Cr2NiRh (Pmmn, #59) by r2SCAN -> cell volume per atom 12.7 Å³/atom
vanadium oxydifluoride (P1, #1) by r²SCAN+U -> cell volume per atom 12.4 Å³/atom
CaAuScTe3 (Cmcm, #63) by r²SCAN+rVV10 -> cell volume per atom 27.2 Å³/atom
LaRh4B (P6/mmm, #191) by r2SCAN -> cell volume per atom 15.6 Å³/atom
CsCeSeS (P-6m2, #187) by r²SCAN+rVV10 -> cell volume per atom 33.1 Å³/atom
LaCo2Ga2B (P4/mmm) by r2SCAN -> cell volume per atom 15.1 Å³/atom
TmScGe2O7 (C2) by r2SCAN -> cell volume per atom 12.9 Å³/atom
Sc4CoAl (F-43m, #216) by r2SCAN -> cell volume per atom 19.9 Å³/atom
PdGaSn (Pnma, #62) by r2SCAN -> cell volume per atom 19.8 Å³/atom
Ca2AgIrO6 (P1, #1) by r2SCAN -> cell volume per atom 12.9 Å³/atom
SrIn2P2 (P2_1/m, #11) by r²SCAN+rVV10 -> cell volume per atom 25.8 Å³/atom; vs experiment: SrIn2P2 (P63/mmc): volume 25.86 Å³/atom (90 K, diffraction)
Ag4Ni3Sb2O10 (C2/m, #12) by r²SCAN+U -> cell volume per atom 13.3 Å³/atom
RbLiReCl6 (P-31c) by r²SCAN+rVV10 -> cell volume per atom 28.1 Å³/atom
W3O8 (Cmmm, #65) by r²SCAN+U -> cell volume per atom 11.5 Å³/atom
Ti3Co5B2 (P4/mbm, #127) by r2SCAN -> cell volume per atom 10.8 Å³/atom; vs experiment: volume 10.95 Å³/atom (diffraction)
La2Pt6AlGe (C2/m, #12) by r2SCAN -> cell volume per atom 20.4 Å³/atom